Computed values

revTPSS gives nickel hexathiohypodiphosphate (NiPS3) (space group #12) (remark: it relaxed far from the starting structure; in its own antiferromagnetic order) a total magnetic moment per atom of 0.00 μB/atom.

In experiments on Sb2O5 (C2/c), the volume is 11.37 Å³/atom (diffraction). MACE-MPA-0 (a learned potential that was trained on PBE), at its own relaxed structure and not DFT's predicts that Sb2O5 (space group C2/c) has a V/N of 12.0 Å^3/atom.

revPBE+D3 gives L12 ScRh3 a total magnetic moment per atom of 0.00 μB/atom.

As measured, RbPb2Br5 (I4/mcm) has a volume of 32.05 Å³/atom (diffraction). revTPSS gives RbPb2Br5 (space group #140) a V/N of 33.6 Å^3/atom.

Measurements on Hf2Cu (I4/mmm) find a volume of 18.64 Å³/atom (diffraction). revPBE predicts that MoSi2-type Hf2Cu has a V/N of 19.2 Å^3/atom.

In experiments on Nb3Pb (Pm-3n), a = 5.27 Å (Cr3Si type). r2SCAN meta-GGA predicts that A15 Nb3Pb (space group #223) has a lattice parameter a of 5.352 Å.

When TiC (Fm-3m) is measured, the C44 is 178 GPa (single crystal, 298 K). SCAN gives rock-salt TiC (space group Fm-3m) an elastic stiffness c33 of 541 GPa, an elastic stiffness c44 of 189 GPa and an elastic stiffness c66 of 189 GPa.

Experiment gives CeWO4Cl (Pc) a volume of 15.78 Å³/atom (298 K, diffraction). DFT (PBEsol) gives CeWO4Cl (space group #7) a V/N of 15.2 Å^3/atom.